PBE+D3(BJ) predicts that TaTe2 [R-3m] has a volume of 26 Å³/atom. In the lab, TaTe2 (C2/m) shows a volume of 26.32 Å³/atom (diffraction). PBE+D3 gives Ga3PAsSb [Imm2] (+2.4% [001] uniaxial strain, lateral dimensions fixed) (remark: doubtful: the gap is so narrow that the bands may be inverted) a hole mass (harmonic mean over directions) of 0.062 m_e. MACE-MPA-0 (machine-learned potential) gives Rb5Cl4I [P4/mmm] (at a pressure of 0.5 GPa) a lowest optical phonon at the zone centre (negative if imaginary) of -59.12 cm⁻¹. PBEsol predicts that a sheet of NiO (+1.5% biaxial strain in its plane) has a mean distance to the nearest neighbour of 1.915 Å, a height between the outermost atoms of 0.000 Å, a shortest distance from O to its first shell of neighbours of 1.915 Å and a longest distance from O to its first shell of neighbours of 1.915 Å. HSE06@PBE gives matlockite-type BaFCl [P4/nmm] (at 2 GPa) a computed smallest direct gap of 6.811 eV. PBEsol predicts that NiSrOTe [Cmcm] has a density of 5.826 g/cm³, a mean distance to the nearest neighbour of 2.222 Å, a lattice constant a of 4.449 Å, a lattice constant b of 19.23 Å, a lattice constant c of 3.863 Å and a mean distance from the Ni site to its first shell of neighbours of 1.907 Å. PBE+D3(BJ) gives VGaHg4O8 [F222] (+5.4% shear, axes [001] and [010]) a computed smallest direct gap of 0.852 eV. HSE06 gives a sheet of MoHfTe4 a computed band gap of 0.0 eV.